First-principles data

Bi₂SrSe₄ [R3̄m, #166] by a photodiode's simulation (drift-diffusion, with HSE06's gap and carriers and r2SCAN+rVV10's spectrum) -> photodiode cut-off frequency 4.39 GHz, bandwidth-efficiency product 3.97 GHz, saturation photocurrent per unit area 1024.0 A/cm², quantum efficiency η at λ = 850 nm 91 %
GaCdAgTe₃ [Cm, #8] by r2SCAN+rVV10 -> bulk modulus B0 46 GPa
Ir2FeSn [I4/mmm] by r²SCAN -> maximum local magnetic moment 3.40 Bohr magnetons, magnetization 0.79 T, absolute spin polarisation at the Fermi level 2 %, energy advantage of parallel spin alignment over the best alternative arrangement 85 meV per magnetic atom
rock salt ZrN by r2SCAN+rVV10, from the optical spectrum -> plasma frequency ωp of the free electrons 8.95 eV; vs lab value: ZrN (Fm-3m): plasma energy 7.66 eV (film, 295 K, Drude-Lorentz fit to published optical spectra)
GaIrW [F4̄3m, #216] by r²SCAN -> formation energy per atom -0.25 eV atom⁻¹
MgNiMnF6 [Pmn21], temperature: 300 by Boltzmann equation in r2SCAN+U -> mean relative phonon linewidth at room temperature (BTE, r2SCAN+U) 1.96 %, relative contribution of phonon coherences to the lattice thermal conductivity at room temperature (BTE, r2SCAN+U) 8.45 %
Cu₄AgNa₃O₈ [P2/m, #10] by r2SCAN+U -> mass density 5.07 g/cm3, energy relative to competing phases 32 meV per atom
Nb₄BAs₃ [P6₃/mmc, #194], (112̄3) surface by GGA-PBEsol -> surface formation energy 2.61 J/m²
AcKO₂ [P2₁/c, #14], temperature: 300 by Boltzmann equation in PET-MAD, on a structure that the potential relaxed and DFT didn't -> relative weight of the Wigner coherence term in κ_lat at room temperature (BTE with an ML interatomic potential) 8.00 %, four-phonon scattering rate normalized to the total rate for heat-carrying phonons at room temperature (BTE with MLP force constants) 7.0 %, Λ50 at room temperature (phonon BTE, MLIP) 29.9 nm, a-axis lattice thermal conductivity at room temperature (BTE, machine-learned potential) 2.00 W/m-K, b-axis lattice thermal conductivity at room temperature (machine-learned interatomic potential, phonon BTE) 2.41 W/m-K, lattice contribution to the c-axis thermal conductivity at room temperature from Boltzmann transport theory with a machine learning potential (MLP) 2.86 W/m-K
AlCsSe₂ [C2/c, #15], (110) surface by r²SCAN -> surface formation energy 0.13 J/m²
AlZr4N3 [P63/mmc], no spin by r²SCAN -> mass density 6.34 g/cm3, cohesion energy 6.67 eV atom⁻¹, N(EF) 0.244 per eV per atom
YCrS3 [Pnma] by r²SCAN (remark: the magnetic order is undecided) -> magnetic moment 0.60 μB/atom
GaGeO₂N [C2/m, #12], carriers: electrons by full matrix elements in PBEsol, on HSE06's bands -> electron mobility calculated with full electron–phonon matrix elements 540 cm² V⁻¹ s⁻¹
SnGe [R3̄m, #166], (0001) surface by r²SCAN -> surface formation energy 0.82 J/m²
PdK₂Te [Cmcm, #63] by r2SCAN+rVV10 -> formation energy per atom -0.80 eV atom⁻¹
BaWO3F2 [P21] by HSE -> formation energy per atom -2.93 eV atom⁻¹
CuLi₂As [F4̄3m, #216], temperature: 300 by Boltzmann equation in PET-MAD, on a structure that the potential relaxed and DFT didn't -> Tr(κL)/3 at room temperature (BTE, ML interatomic potential) 2.80 W/m-K, largest principal value of the lattice thermal conductivity tensor at room temperature (machine learning interatomic potential, phonon BTE) 2.80 W/m-K, phonon thermal conductivity κph in the direction where it is lowest, from the Boltzmann equation with an ML potential at room temperature 2.80 W/m-K, ratio of κL along the most conductive direction to that along the least conductive at room temperature (Boltzmann transport, ML interatomic potential) 1.00, average isotopically pure lattice thermal conductivity at room temperature (BTE, machine-learning potential) 2.84 W/m-K, average phonon linewidth-to-frequency ratio at room temperature from the Boltzmann transport equation with a machine-learned interatomic potential 3.19 %
AlTaO4 [P2/c] by MPB, on r2SCAN with the gap of HSE06 -> short-wavelength limit of anomalous group-velocity dispersion in a waveguide 559 nm
NbOF₃ [Cc, #9] by r²SCAN (remark: without LO-TO splitting) -> highest-frequency Γ mode without LO–TO splitting 889 cm⁻¹
Be₄Sr₃Si₄B₄O₂₁ [P2₁, #4] by r²SCAN -> modulus of rigidity (G) 81 GPa, modulus of elasticity in tension 194 GPa
Fe2Ni [I4/mmm] by G0W0@PBEsol -> PBEsol+G0W0 quasiparticle lifetime of electrons 2 eV above the Fermi level 2.1 fs, electron IMFP at 2 eV from PBEsol-based G0W0 0.8 nm, electron IMFP at 5 eV from PBEsol-based G0W0 1.2 nm, G0W0/PBEsol hot-hole lifetime at 2 eV 2.6 fs, hole inelastic mean free path at 2 eV (G0W0 on top of PBEsol) 0.5 nm, majority/minority spin ratio of the hot-electron mean free path at 2 eV from one-shot GW on top of PBEsol 27.2
Ca4Tb2Pb2CO [P4/mmm] by r2SCAN, with independent particles -> extinction coefficient k of the film at 365 nm 2.32, film refractive index at 365 nm 3.05
SnIn₃ZnP₅ [C222, #21] by r²SCAN -> modulus of rigidity (G) 37 GPa, modulus of elasticity in tension 95 GPa
Mo₄Ti₃C₇ [P3m1, #156], (011̄1) surface by r²SCAN -> surface formation energy 3.13 J/m²
Ga₃Fe₁₃ [Amm2, #38] by r²SCAN -> bulk modulus B0 155 GPa
CrB-type YGe by r²SCAN -> signed spin polarisation of the current (majority +, minority −) 0.00 %, lowest plasma frequency ωp along any direction 2.02 eV, maximum plasma frequency over all directions 5.71 eV, ρ0λ 18.4 10⁻¹⁶ Ω m², resistivity × electron MFP, best axis 8.3 10⁻¹⁶ Ω m², product of bulk resistivity and mean free path along the least favourable axis 69.8 10⁻¹⁶ Ω m²
α-CoV2O6 [C2/m] by r2SCAN+U -> bulk modulus B0 60 GPa
GaLaBaO₄ [P2₁2₁2₁, #19], (101) surface by r²SCAN -> ionization potential 5.03 eV
Sc2ZnB6 [R-3m] by r²SCAN -> formation energy per atom -0.48 eV atom⁻¹
Tl5VO5 [P1] by HSE -> calculated direct gap Eg^dir 2.02 eV
WCrFe₂N₄ [Cmcm, #63] by r²SCAN -> formation energy per atom -0.44 eV atom⁻¹
CuLiAsP₃ [Pc, #7] by r2SCAN+rVV10 -> modulus of rigidity (G) 34 GPa, modulus of elasticity in tension 86 GPa